First-principles data

1. SrP (C2/m, no. 12): r2SCAN+D4 density of states within about 0.2 eV of the Fermi energy 0.508 states/eV per atom
2. PbTe (P63/mmc, no. 194): PBEsol cell volume per atom 34.0 Å³ per atom [experiment: PbTe (Fm-3m): volume = 33.36 Å³/atom (120 K, diffraction)]
3. TaMnPtRh (I-4m2): TM (remark: doubtful: it includes the strain energy of another functional's geometry) ΔHf -0.51 eV atom⁻¹
4. MnGe3SSe3 (Cm, no. 8): PET-OMat-S (machine-learned potential) (remark: not the ground state) ΔHf -0.26 eV atom⁻¹
5. MnFe4Pt2Ni (Pm, no. 6): r²SCAN ΔHf -0.22 eV atom⁻¹
6. NaK3ZrSe2S2 (Cmm2, no. 35): PBEsol lowest optical phonon frequency at Γ (imaginary shown as negative) 31.90 cm^-1, lowest photon energy hν with α ≥ 10 μm⁻¹ 3.301 eV, reflectance at 589 nm 9.259 %, RI at 589 nm 1.875, optical constant k at λ = 589 nm 0.000, RI at 193 nm 1.181
7. alpha-Li3N, (0001) plane strained biaxially by +2%: r²SCAN strain component in the direction normal to (0001) -0.176 %
8. PrGaO3 (Pm-3m, no. 221): r²SCAN density of states within about 0.2 eV of the Fermi energy 1.465 states/eV per atom, near-EF spin polarization 100 %, largest on-site spin moment 1.852 μB
9. Pt4Ag3Sn (I4/mmm, no. 139): HSE06 ΔHf -0.22 eV atom⁻¹
10. C22H17N (C2, no. 5), under 3 GPa pressure: r2SCAN+D3(BJ)-ATM cell volume per atom 8.2 Å³ per atom [experiment: C22H17N (C2) at ambient pressure: volume = 9.67 Å³/atom (133 K, diffraction)]
11. C6H10N2O4 (Ibam, no. 72), under 1.5 GPa pressure: CHGNet 0.3.0+D3(BJ) (machine-learned potential) cell volume per atom 7.4 Å³ per atom [experiment: C6H10N2O4 (Ibam) at ambient pressure: volume = 8.17 Å³/atom (293 K, diffraction)]
12. Na2Ge2Se5 (P21/c, no. 14): PBEsol lowest optical phonon frequency at Γ (imaginary shown as negative) 15.73 cm^-1
13. BaBi2Se6 (P-31m, no. 162): MACE-MPA-0 (machine-learned potential) cell volume per atom 34.2 Å³ per atom
14. Sn3SeTe2 (P-3m1, no. 164), uniaxial strain ε = +1% along [0001]: vdW-DF3-opt2 calculated band-gap energy 0.00 eV
15. RuIr6Ag3 (P3m1, no. 156): r²SCAN ΔHf 0.16 eV atom⁻¹
16. CsCl-type UAs: rVV10 (remark: without LO-TO splitting) highest phonon wavenumber at q = 0 (without LO–TO splitting) 136 cm^-1
17. SrPt2Zn3 (P6/mmm): OFR2 (remark: doubtful: it includes the strain energy of another functional's geometry) ΔHf -0.61 eV atom⁻¹
18. In5GaAs3Sb3 (Pmm2, no. 25), (100) plane strained biaxially by -0.75%: PET-OMat-S (machine-learned potential) cell volume per atom 31.6 Å³ per atom
19. Mn3CoPtNi5 (Pm): PET-OMat-S (machine-learned potential) K0 173 GPa
20. InGaO3 (P61): HSE06 calculated band-gap energy 3.60 eV [experiment: InGaO3 (β-Ga2O3 type, C2/m): band gap = 3.3 eV (approximate)]
21. eta-Mn3N2 (I4/mmm), spins alternating (100) planes: r²SCAN ρ 6.023 g/cm^3, mean nearest-neighbour (NN) spacing 1.998 Å
22. Ta3Ti3Ir2 (R32, no. 155): LDA density of states within about 0.2 eV of the Fermi energy 0.724 states/eV per atom
23. MgAl2GeO6 (R3, no. 146): DD-PBE0 calculated minimum vertical band gap 7.597 eV
24. Cr3Cu (Cmmm, no. 65): r2SCAN+rVV10 ΔHf 0.35 eV atom⁻¹
25. SnMo2Se8 (P-3m1): HSE06+D3(BJ) (remark: doubtful: it includes the strain energy of another functional's geometry) ΔHf 0.14 eV atom⁻¹
26. Sr2Cu2CdO2Se2 (I4/mmm, no. 139): r²SCAN average electron effective mass 0.17 m₀
27. MgCd2Zn3Te6 (Cm, no. 8): PET-OMat-S (machine-learned potential) Hill-averaged shear modulus GH 16.01 GPa, VRH-averaged elastic modulus E 41.98 GPa, ν (Hill average) 0.311, polycrystalline longitudinal sound velocity 3.369 km s⁻¹, isotropic aggregate VS 1.764 km s⁻¹, Debye temperature from elastic constants 184.0 K
28. CaTiP2O8 (C2/m): CAM-B3LYP calculated minimum vertical band gap 7.273 eV, median photon energy hν for optical transitions 15.66 eV
29. HgGaCl4 (P-1, no. 2), uniaxial strain ε = +1.2% along [100]: HSE06+D3 cell volume per atom 29.6 Å³ per atom
30. ZrV3C2N2 (P-6m2, no. 187): PET-OMat-S (machine-learned potential) cell volume per atom 9.9 Å³ per atom
31. CrPt5P (P4/mmm, no. 123), ferromagnetic alignment: LDA total magnetic moment per atom 0.46 Bohr magnetons per atom
32. Ga5Al2As4Sb3 (R3m): PET-OMAD-S (machine-learned potential) Hill-averaged shear modulus GH 32.04 GPa, VRH-averaged elastic modulus E 80.78 GPa, elastic constant C11 102.2 GPa, elastic constant C12 34.13 GPa, elastic constant C13 29.83 GPa, elastic constant C33 114.5 GPa